Compound & Symmetry & System & Functional & Remark & Result & experimental value \\
\hline
CoF$_{6}$Sn & I4/m & spin-restricted & DFT (PBEsol) & - & density of electronic states g(E) within roughly 0.4 eV on either side of the Fermi level 0.462 states/eV per atom; energy relative to the ferromagnetically initialized state 784.1 meV per Co atom & - \\
Ba2BiTaO6 & R-3 & -0.8% uniaxial strain along [11-20] & HSE06@PBE & doubtful: the cells may differ in a second way, such as a distortion that only some of them made, so their differences needn't come from the stated change & computed direct band gap 3.630 eV & Ba2BiTaO6 (R-3): band gap 3.2 eV (film, 40 nm, optical absorption) \\
SrMnSO6 & P312 & - & HSE06 hybrid DFT & - & largest atomic spin magnetic moment 2.723 Bohr magnetons & - \\
ClCsGeO$_{6}$ & P312 & ε = +1.6% along [11$\bar{2}$0], all other strain components zero & r²SCAN0 & - & computed direct band gap 5.306 eV & - \\
Ba2AuP & R3m & - & r²SCAN+D4 & - & average electron effective mass 0.43 m₀ & - \\
Hf$_{3}$S$_{5}$Te$_{3}$Zr & P3m1 & +2.4% equibiaxial strain in (0001), other strain components zero & sX-LDA & doubtful: the gap is so narrow that the bands may be crossed or inverted & computed band gap E$_{g}$ 0.12 eV & - \\
Ag$_{2}$HgSe$_{2}$SnTe$_{2}$ & C2 & - & PET-OMat-S (machine-learned potential) & - & heat of formation -0.20 eV/atom & - \\
Np & P4/nmm & +2% biaxial strain in the (001) plane & DFT (PBEsol) & - & density of electronic states g(E) within roughly 0.2 eV on either side of the Fermi level 2.438 states/eV per atom; average Fermi velocity 1.921 10⁵ m/s; mean in-plane stress (negative in compression) 8.611 GPa & - \\
CuNbO3 & R-3 & - & r2SCAN meta-GGA & doubtful: it includes the strain energy of another functional's geometry & heat of formation -2.12 eV/atom & - \\
ClFeMoSe$_{4}$ & P4/nmm & - & HSE06 hybrid DFT & doubtful: it includes the strain energy of another functional's geometry & heat of formation -0.16 eV/atom & - \\
C$_{18}$H$_{12}$AuS$_{12}$ & P$\bar{1}$ & - & optB88-vdW & - & computed band gap E$_{g}$ 0.00 eV & - \\
S$_{4}$Se$_{3}$TeTi$_{4}$ & P3m1 & - & r²SCAN+D3(BJ) & - & density ρ 4.510 g/cc; average nearest-neighbor distance 2.487 Å; unit-cell parameter a 3.489 Å; c 23.90 Å; Ti-site bond length averaged over the 6 nearest neighbours 2.510 Å & - \\
FeMnNiPt & Pmmm & +0.75% equibiaxial strain in (001) & DFT (PBEsol) & - & density of electronic states g(E) within roughly 0.4 eV on either side of the Fermi level 0.917 states/eV per atom; largest atomic spin magnetic moment 3.125 Bohr magnetons; energy relative to the unstrained structure 1.088 meV/atom; mean in-plane stress (negative in compression) 1.877 GPa & - \\
CV$_{2}$W & Cmcm & ε = +3% along [100], all other strain components zero & BLYP & - & density of electronic states g(E) within roughly 0.2 eV on either side of the Fermi level 0.513 states/eV per atom & - \\
AlGa$_{4}$NP$_{4}$ & P1 & - & DFT (PBEsol) & doubtful & average electron effective mass 0.34 m₀ & - \\
AlNb$_{2}$Ru$_{4}$Ti & R$\bar{3}$m & - & HSE06 hybrid DFT & - & lowest Γ-point phonon frequency excluding acoustic modes (imaginary reported as negative) 140.4 cm^-1 & - \\
AuCdKS$_{2}$ & P2/c & ε = +1% along [100], all other strain components zero & r²SCANh & - & computed band gap E$_{g}$ 2.93 eV & - \\
C$_{18}$H$_{24}$N$_{2}$O$_{4}$ & P$\bar{1}$ & under 2 GPa & DFT-LDA & doubtful & directionally averaged hole effective mass (harmonic mean) 1.379 m₀ & - \\
Zr8Pt4Zn3Hg & Immm & -1.5% biaxial strain in the (001) plane & r2SCAN meta-GGA & - & density of electronic states g(E) within roughly 0.4 eV on either side of the Fermi level 0.949 states/eV per atom; energy relative to the unstrained structure 3.169 meV/atom; mean in-plane stress (negative in compression) -1.229 GPa & - \\
Cr$_{2}$FeGaN & P4/mmm & -1.2% equibiaxial strain in (001) & DFT (PBEsol) & - & energy relative to the unstrained structure 5.515 meV/atom; mean in-plane stress (negative in compression) -7.077 GPa & - \\
O$_{3}$Sr$_{2}$Zn & P$\bar{3}$m1 & - & DD-r²SCANH & - & computed direct band gap 5.033 eV & - \\
AlFeMnMo & F$\bar{4}$3m & - & WC & - & density of electronic states g(E) within roughly 0.2 eV on either side of the Fermi level 0.411 states/eV per atom; average Fermi velocity 2.052 10⁵ m/s & - \\
C$_{14}$H$_{18}$Au$_{2}$Cl$_{4}$N$_{2}$ & C2/m & - & SevenNet-l3i5+D3(BJ) (machine-learned potential) & - & heat of formation -0.18 eV/atom & - \\
CuNiP$_{2}$Sr & F222 & F222-ordered & PET-OMat-S (machine-learned potential) & - & bulk modulus K 90 GPa & - \\
FeMnNbSc & P4$_{2}$/mmc & +3% equibiaxial strain in (001) & LDA (VWN) & - & density of electronic states g(E) within roughly 0.2 eV on either side of the Fermi level 1.077 states/eV per atom; near-E$_{F}$ spin polarization -22.97 %; largest atomic spin magnetic moment 0.251 Bohr magnetons & - \\
In$_{2}$S$_{3}$ & P2$_{1}$/m & - & SOGGA & - & bulk modulus K 39 GPa & In2S3 (I41/amd): bulk modulus 63 GPa (powder, high-pressure X-ray diffraction) \\
BiIn$_{2}$SbTe$_{6}$ & Cm & - & r²SCAN+D3(BJ) & - & unit-cell parameter a 20.74 Å; lattice parameter b 4.290 Å; c 7.415 Å; density ρ 6.730 g/cc; average nearest-neighbor distance 2.968 Å; angle β between the conventional lattice vectors a and c 97.35 deg & - \\
Ru$_{5}$Ti$_{3}$ & Cmmm & - & MACE-MPA-0 (machine-learned potential) & - & heat of formation -0.45 eV/atom & - \\
Pd$_{8}$Sn$_{3}$ & C2/m & ε = +4.5% along [100], all other strain components zero & WC & doubtful: the average over energy may be far from the value at the Fermi level itself, and can even change the other way & density of electronic states g(E) within roughly 0.4 eV on either side of the Fermi level 0.476 states/eV per atom & - \\
B2 IrAl & Pm-3m & +1.5% biaxial strain in the (111) plane, other dimensions held & DFT (PBEsol) & doubtful & average Fermi velocity 3.758 10⁵ m/s & - \\
CV2 & Pbcn & at 5 GPa & r2SCAN meta-GGA & - & density of electronic states g(E) within roughly 0.4 eV on either side of the Fermi level 0.570 states/eV per atom & - \\
TeSO4 & C2/c & at 4 GPa & r²SCAN+D3(BJ) & doubtful & average electron effective mass 1.18 m₀ & - \\